BEEF-vdW run on crednerite (MnCuO2) finished: calculated E_gap = 0.74 eV
G0W0 from PBE run on alpha-CsCl [Pm-3m], on the r2SCAN+rVV10 structure finished: calculated E_gap = 8.03 eV [experiment: band gap 8.3 eV (CsCl type, mostly low-temperature values)]
G0W0 from HSE06 run on antifluorite magnesium germanide, on the r2SCAN structure finished: calculated E_gap = 0.82 eV [experiment: band gap 0.74 eV (extrapolated to 0 K)]
BEEF-vdW run on ZnAs2 [P21/c] finished: calculated E_gap = 0.27 eV [experiment: band gap 0.92 eV]
revPBE run on zircon-type ZrSiO4 finished: calculated E_gap = 4.53 eV [experiment: band gap 7.1 eV (estimate from synchrotron-excited luminescence spectra)]
GGA-PBE run on Mo10Ag6O33 [P-1] (remark: it relaxed far from the starting structure) finished: calculated E_gap = 1.88 eV
r2SCAN+D4 run on downeyite (selenium dioxide) finished: calculated E_gap = 4.05 eV
evGW0 run on hexagonal sodium antimonide, on the r2SCAN+rVV10 structure finished: calculated E_gap = 1.60 eV [experiment: band gap 1.1 eV (hexagonal, Na3As type, n-type)]
PBEsol with ACBN0's U's run on RbCu2VS4 [Ama2], on the r2SCAN structure finished: calculated E_gap = 1.24 eV [experiment: band gap 1.45 eV (optical measurement)]
PBEsol-1/2 run on Pb3BiP3O12 [Cc], on the r2SCAN structure finished: calculated E_gap = 5.77 eV
HSE run on EuK2GeSe5 [P21/c] finished: calculated E_gap = 1.87 eV [experiment: band gap 1.84 eV (monoclinic)]
OFR2 run on tetragonal strontium carbide finished: calculated E_gap = 1.62 eV
HSE run on platinum diarsenide [Pa-3] finished: calculated E_gap = 0.69 eV [experiment: band gap 0.5 eV (polycrystal, thermal gap, approximate, sintered sample, resistivity vs temperature)]
PBE+D3 run on witherite (barium carbonate) [Pnma] finished: calculated E_gap = 4.48 eV
evGW0 run on α-magnesium antimonide, on the r2SCAN+rVV10 structure finished: calculated E_gap = 0.98 eV [experiment: band gap 0.82 eV (hexagonal)]
evGW0 run on NbBr5 [P-1], on the r2SCAN+rVV10 structure finished: calculated E_gap = 3.29 eV [experiment: NbBr5 (phase not stated): band gap 2.0 eV]